At the PBE level, Ti₂WRu₃ (space group #65) (-1.5% axial strain along [100] at fixed cross-section) shows a computed bandgap of 0.0 eV.
According to GW (G0W0@PBE), WMoS₂Se₂ (space group #187) (remark: doubtful) has a computed bandgap of 1.5 eV. In the lab, WMoS2Se2 (alloy, P63/mmc) shows an optical gap of 1.74 eV (nanostructure, UV-Vis absorbance).
At the LDA level, SrMnCoAs₂ (space group #119) (remark: doubtful: it includes the strain energy of another functional's geometry) shows an E_form of -0.6 eV/atom.
According to r2SCAN, AlRu (space group R-3m) has a density of 7.659 g/cc, an average distance from each atom to its closest neighbor of 2.568 Å, a lattice parameter along the a axis of 2.852 Å, a length of lattice vector c of 11.82 Å and an average Ru-site bond length (12 nearest neighbors) of 2.710 Å. Experiment gives AlRu (B2, Pm-3m) a density of 7.95 g/cm³.
According to PBEsol, CuCo2S4 (space group Fd-3m) (at 5 GPa) has an electronic density of states near the Fermi level (within about 0.4 eV) of 0.437 states/eV per atom.
At the PBEsol level, h-TiAl₂ (shear strain of +5.4% between the [010] and [100] directions) shows an electronic density of states near the Fermi level (within about 0.2 eV) of 0.427 states/eV per atom, a strain-induced change in total energy of 12.29 meV/atom and a shear stress τ of 4.694 GPa.
At the MACE-MPA-0 (machine-learned potential) level, HfSn2GeO8 (space group Cmm2) (+3% uniaxial strain along [100]) shows a strain-induced change in total energy of 9.432 meV/atom and a uniaxial tensile stress (negative in compression) of 8.343 GPa.
According to LDA, SnSSe (space group #156) (under biaxial strain of +1.2% in the (0001) plane) has a computed bandgap of 0.3 eV. Measurements on SnSSe (alloy, P-3m1) find a band gap of 1.59 eV (nanostructure, diffuse reflectance).